First-principles data

- rhombohedral Ag2Cl6KY (R-3), keeping the KAg2BiCl6 lattice: DFT-r2SCAN average nearest-neighbor distance 2.727 Å, mean bond length between the Y site and its 6 nearest neighbours 2.661 Å
- ZrNi2Cu3 (P6/mmm): DFT-r2SCAN ΔEf -0.18 eV per atom
- rhombohedral Ir3RhSr2 (R-3m): PET-OMat-S (machine-learned potential) bulk modulus K 133 GPa
- tetragonal HI2K (I4/mcm): PBEsol+D3(BJ) (remark: without LO-TO splitting) highest-frequency Γ mode without LO–TO splitting 996 cm-1
- monoclinic Ge3SiTi2 (C2): DFT-r2SCAN resistivity ρ at 300 K 13.7 μΩ-cm
- tetragonal CaMgSb (I4/mmm): PET-OMat-S (machine-learned potential) average volume per atom 27.0 A^3/atom
- tetragonal BaN2Nb2O4Pb (I4mm): MACE-MPA-0 (machine-learned potential) (remark: doubtful: it relaxed to a cell whose proportions differ from the given one's by over 8%) average volume per atom 14.8 A^3/atom
- rhombohedral AlInS6Zn3 (R3): DFT-r2SCAN ΔEf -1.00 eV per atom
- Mg6SSe2Te3 (Pm), +1.2% biaxial strain in the (100) plane: DFT-r2SCAN (remark: without LO-TO splitting) highest-frequency Γ mode without LO–TO splitting 324 cm-1
- trigonal As2Br2O6Ti (P-3): SevenNet-0+D3(BJ) (machine-learned potential) Hill-averaged shear modulus GH 26.55 GPa, aggregate Young's modulus Y (VRH) 67.05 GPa, C11 95.08 GPa, C12 22.97 GPa, C13 32.52 GPa, C33 62.45 GPa
- cubic Fe3Ge (Fm-3m), under uniaxial strain of +2.4% in the [111] direction: DFT-r2SCAN near-Fermi-level density of states (DOS, window half-width ≈ 0.2 eV) 0.818 states/eV per atom, average electron speed at the Fermi level 3.415 10⁵ m/s, electron spin polarization in an energy window around EF -53.71 %, maximum spin magnetic moment on a single atom 2.721 Bohr magnetons, energy difference ΔE with respect to the unstrained lattice 4.471 meV per atom, σ (uniaxial, tension positive) 4.896 GPa [experiment: unstrained Fe3Ge (Pm-3m): ordered moment = 2.2 μB (for Fe, by magnetisation measurements)]
- rhombohedral AlN2Sc (R3m): DFT-PBEsol average volume per atom 12.4 A^3/atom
- orthorhombic InN3ScY (Imm2): DFT-HSE06 computed lowest direct bandgap 2.740 eV
- Ba3V2O8 (R-3m): HSE06+BSE electron–hole binding energy of the lowest direct excitonic state 1.961 eV, real part of the complex refractive index at 589 nm with excitonic effects 2.000
- hexagonal KNaPRb (P63mc): DFT-HSE06 computed energy band gap 0.87 eV
- SrPbCl4 (P4/mmm): DFT-PBEsol computed lowest direct bandgap 3.718 eV